With r²SCAN, we obtain for zinc monoxide (F-43m) a volume per atom of 12 Å3/atom. As measured, ZnO (P63mc) has a volume of 11.90 Å³/atom (293 K, diffraction).